[PBE+U] AuCuO [Cmme, no. 67], Co(Cu) center, substitution level 1/8: net magnetic moment of the simulation cell (spin only) = 2.074 μ_B, largest atomic spin magnetic moment = 2.209 μ_B
[DFT-PBEsol] Al [I4/mmm]: volume per atom = 16 Å^3/atom [measured: Al (Fm-3m): volume 16.60 Å³/atom (diffraction)]
[SCAN] InGa₂As₃(010) surface [Imm2, no. 44], slab thickness = 18.7 Å: valence band maximum below the vacuum level = 5.0 eV
[DFT-PBEsol] ordered Cd₀.₇₅Zn₀.₂₅Te₀.₇₅S₀.₂₅ [R3m, no. 160]: mh* (harmonic average over directions) = 0.204 mₑ, G_VRH = 16.41 GPa, Young's modulus (Voigt–Reuss–Hill average) = 44.16 GPa, highest Γ-point phonon frequency of the simulation cell = 257.1 1/cm, Cd₃ZnTe₄–Cd₃ZnS₄ mixing energy (P4̄3m endmembers as reference) = 28.82 meV/atom, Poisson's ratio νH in the Hill approximation = 0.346
[DFT (r2SCAN)] B2 W₀.₅Mo₀.₅(110) surface, slab thickness = 8.9 Å: surface energy γ = 3.3 J m-2
[DFT (LDA)] hafnon (hafnium silicate): highest Γ-point phonon frequency of the simulation cell = 1037 1/cm
[DFT-PBEsol] ZrNbN₂ [P6̄m2, no. 187]: volume per atom = 11 Å^3/atom
[SevenNet-0 (machine-learned potential)] B2TaNbO8 [I-4m2], neutral Ta-on-Nb antisite, 48-atom cell, from the pure elements: formation energy E_f = -1.1 eV
[PET-OMat-S+D3(BJ) (machine-learned potential)] ordered W₀.₅Mo₀.₅S₂ [R3m, no. 160], V(S)⁰ center (site 4 of 4), 24-site supercell, all Δμ = 0 relative to the elemental phases: formation energy E_f = 3.4 eV
[PBE+D3(BJ)] Sb2S3 [C2/m], sheet, 2 layers: valence band maximum below the vacuum level = 5.8 eV
[DFT (r2SCAN)] PbFCl-type BaFCl, V(F)⁰ center, supercell size: 24 atoms: net magnetic moment of the simulation cell (spin only) = 1 μ_B, largest atomic spin magnetic moment = 0.032 μ_B
[DFT (LDA)] D023 HfAl3 [I4/mmm], (100) surface, 7.9 Å film: electron work function = 4.5 eV
[DFT-PBEsol] Cs2LiGaCl6 [R-3m]: lattice parameter along the a axis = 7.132 Å, c-axis lattice parameter = 35.10 Å, density ρ = 3.578 g/cc, average distance from each atom to its closest neighbor = 2.634 Å, average distance from Li to its 6 nearest neighbors = 2.559 Å
[PBE+D3] ZnTe [F-43m], Li substituting for Zn, 1 in 16: theoretical width of the largest electronic gap close to EF = 1.179 eV, theoretical E_gap (HOMO-LUMO) = 0.000 eV [measured: undoped ZnTe (zinc blende, F-43m): band gap 2.25 eV]
[DFT (LDA)] ordered Mg₀.₂₅Cd₀.₅Zn₀.₂₅O(112̄0) surface [P3m1, no. 156], slab thickness = 6.8 Å: valence band maximum below the vacuum level = 5.8 eV
[DFT-PBE] ordered PbSe₀.₈Te₀.₂(100) surface [C2/m, no. 12], slab thickness = 18.9 Å: electron affinity = 3.9 eV
[DFT-PBE] SnGe [F-43m], (110) surface, 8.8 Å film, hydrogen-capped: electron affinity = 4.0 eV
[DFT (r2SCAN)] corundum-type indium oxide [R3̄c, no. 167]: formation enthalpy = -1.9 eV atom⁻¹ [measured: formation enthalpy -925.92 kJ/mol (α, 298 K)]
[DFT (r2SCAN)] Nb₃Mo₄ [C2/m, no. 12]: theoretical Eg = 0.0 eV
[DFT (r2SCAN)] ZrSiC₂ [P3m1, no. 156], V(Si)⁰ center (site 2 of 2), supercell size: 32 atoms: avg. 1NN radial relaxation around the defect (+ outward, − inward) = 0.466 Å, max. displacement of host atoms = 0.562 Å
[DFT (LDA)] ordered ZnS₀.₇₅Se₀.₂₅(010) surface [Cm, no. 8], slab thickness = 5.9 Å: electron affinity = 3.7 eV
[DFT-PBE] titanium diselenide, two-dimensional crystal: lattice parameter along the a axis = 3.540 Å, thickness t measured between outermost atomic centres = 3.099 Å
[DFT-PBEsol] Heusler LiPd₂Ga(110) surface, slab thickness = 6.3 Å: average distance from each atom to its closest neighbor = 2.516 Å, geometric slab thickness excluding atomic radii = 5.087 Å, shortest interatomic distance = 2.421 Å
[DFT-PBEsol] ordered AlSb₀.₅P₀.₁As₀.₄ [P1, no. 1]: average electron effective mass = 0.34 mₑ